ordered Cd<sub>0.375</sub>Zn<sub>0.625</sub>S<sub>0.5</sub>Se<sub>0.5</sub> (space group P3m1), at a pressure of 6 GPa by HSE06 → cell volume per atom 21.7 Å3/atom
K2TiN2 (space group P-3m1), +2.4% (0001) biaxial strain by PBEsol → cell volume per atom 18.7 Å3/atom
GaAgMg<sub>2</sub>SeO<sub>3</sub> (space group Cm) by r2SCAN → cell volume per atom 14.9 Å3/atom
In2Al2As3Sb (space group Fmm2) by HSE03 → cell volume per atom 27.1 Å3/atom
CrB-type GaLa by MACE-MPA-0 (machine-learned potential) → cell volume per atom 27.9 Å3/atom
Ni<sub>3</sub>CoSiGe (space group P3m1) by r2SCAN → cell volume per atom 11.0 Å3/atom
chalcopyrite copper indium sulfide (space group I-42d) by HSE03 → cell volume per atom 21.6 Å3/atom [expt.: volume 21.04 Å³/atom (diffraction)]
MnFeZrGe2 (space group I-4m2), at 1.5 GPa by PBEsol → cell volume per atom 14.7 Å3/atom
lanthanum fluoride (LaF<sub>3</sub>) (space group P6<sub>3</sub>/mmc), uniaxial [0001] strain of +1% by MACE-MPA-0 (machine-learned potential) → cell volume per atom 14.1 Å3/atom [expt.: unstrained LaF3 (P63/mmc): volume 13.70 Å³/atom (diffraction)]
TiAg2Al (space group P4/mmm) by r2SCAN → cell volume per atom 16.6 Å3/atom
MgSnCd<sub>2</sub>O<sub>4</sub> (space group Imm2) by PBEsol → cell volume per atom 16.6 Å3/atom
Ga<sub>3</sub>BP<sub>4</sub> (space group P-4m2), atomic ordering with Pmm2 symmetry by GFN1-xTB (tight binding) → cell volume per atom 19.8 Å3/atom
MnGe<sub>2</sub> (space group I4/mcm) by CHGNet 0.3.0 (machine-learned potential) → cell volume per atom 14.5 Å3/atom
InZn<sub>3</sub>Y<sub>4</sub> (space group R-3m), -1% biaxial strain parallel to (11-20) by r2SCAN → cell volume per atom 23.4 Å3/atom
Au<sub>7</sub>Mo (space group P-6m2) by EAM (force field) → cell volume per atom 17.1 Å3/atom
CuUCsSe<sub>3</sub> (space group Cmcm), +1.5% biaxial strain parallel to (100) by LDA → cell volume per atom 27.4 Å3/atom [expt.: unstrained CuUCsSe3 (Cmcm): volume 29.22 Å³/atom (153 K, diffraction)]
Li<sub>2</sub>Au<sub>2</sub>La (space group I4/mmm), -0.8% biaxial strain parallel to (001) by TM → cell volume per atom 20.5 Å3/atom
gallium nitride (GaN) (space group P4<sub>2</sub>/mnm) by r2SCAN+rVV10 → cell volume per atom 11.9 Å3/atom [expt.: GaN (P63mc): volume 11.52 Å³/atom (diffraction)]
In<sub>5</sub>AlP<sub>4</sub>Sb<sub>2</sub> (space group Cm) by PBEsol → cell volume per atom 27.2 Å3/atom
Al<sub>2</sub>Ga<sub>3</sub>In<sub>2</sub>P<sub>7</sub> (space group R3m) by r2SCAN → cell volume per atom 21.8 Å3/atom
Li<sub>2</sub>CsAsO<sub>4</sub> (space group I-42m) by PBEsol → cell volume per atom 14.6 Å3/atom
Sc<sub>2</sub>Na<sub>2</sub>As<sub>2</sub>O (space group I4/mmm), uniaxial [001] strain of +1.2% by r2SCAN → cell volume per atom 20.1 Å3/atom
ordered W<sub>0.5</sub>Mo<sub>0.5</sub>Co (space group P4/mmm) by LDA → cell volume per atom 12.3 Å3/atom
C2Br3N (space group Cmc21), at 3 GPa by HSE06+D3 → cell volume per atom 20.6 Å3/atom